Within DFT (r2SCAN), LiYTe2 in Pnma is found to have a density ρ of 5.02 g/cm³ and a crystal binding energy relative to isolated atoms of 4.08 eV/atom.

Within DFT (PBE), RuCr2O6 in P42/mnm, tetragonal is found to have a volume of 10.0 Å3/atom.

mullite-type Al4Bi2O9 was studied in hybrid DFT (HSE06), where its calculated band gap equals 4.20 eV.

NaLiBa2F6 in R-3 was studied in DFT (PBEsol), where its net magnetization equals 0.00 μB per atom.

Within DFT (PBE), Re2CeSi in Cmcm, orthorhombic is found to have a net magnetization of 0.00 μB per atom.

ferrous chromate (FeCrO4) in Cmcm, orthorhombic was studied in r²SCAN+U, where its largest local moment equals 3.86 μB, its saturation magnetization equals 0.65 T, its magnitude of the spin polarization at the Fermi level equals 100 % and its energy by which FM order is favored over the best competing order equals 15 meV per magnetic atom.

Within r²SCAN+U, Na4FeO5 in P-1 is found to have an E_f of -1.43 eV/atom.

Measurements on LaAlO3 (Pm-3m) find a volume of 11.08 Å³/atom (diffraction). Within DFT (r2SCAN), cubic lanthanum aluminium oxide in Pm-3m, cubic is found to have a volume of 10.9 Å3/atom.

Within DFT (PBEsol), CuOHCl in P21/c, monoclinic is found to have a bandwidth of the frontier d states of 1.36 eV, a t_max (frontier d bands) of 0.196 eV, a dimension of the network formed by the dominant hoppings tij of 2 and an energy spread of the frontier d-orbital levels of 0.49 eV.

Eu2HgO4 in C2/m was studied in DFT (r2SCAN), where its E_f equals -2.34 eV/atom.

MoBeN2 in R3m, rhombohedral was studied in hybrid DFT (HSE06), where its calculated Eg (direct) equals 1.91 eV.

GaSr3P3 in Cmce, orthorhombic was studied in r²SCAN+rVV10, where its density ρ equals 3.82 g/cm³, its energy above the lowest-energy combination of other phases equals -47 meV/atom and its crystal binding energy relative to isolated atoms equals 3.98 eV/atom.

In the lab, CsVO3 (Pbcm) shows a volume of 19.11 Å³/atom (diffraction). cesium vanadium trioxide (CsVO3) in Pbcm, orthorhombic was studied in r²SCAN+U, where its volume equals 19.4 Å3/atom.

Zn2CuCsSe3 in P2221, orthorhombic was studied in hybrid DFT (HSE06), where its E_f equals -0.83 eV/atom.

simple cubic germanium was studied in DFT (PBE), where its E_f equals 0.24 eV/atom.

Within hybrid DFT (HSE06), lithium zinc vanadate (LiZnVO4) in I212121, orthorhombic is found to have a calculated Eg (direct) of 4.84 eV.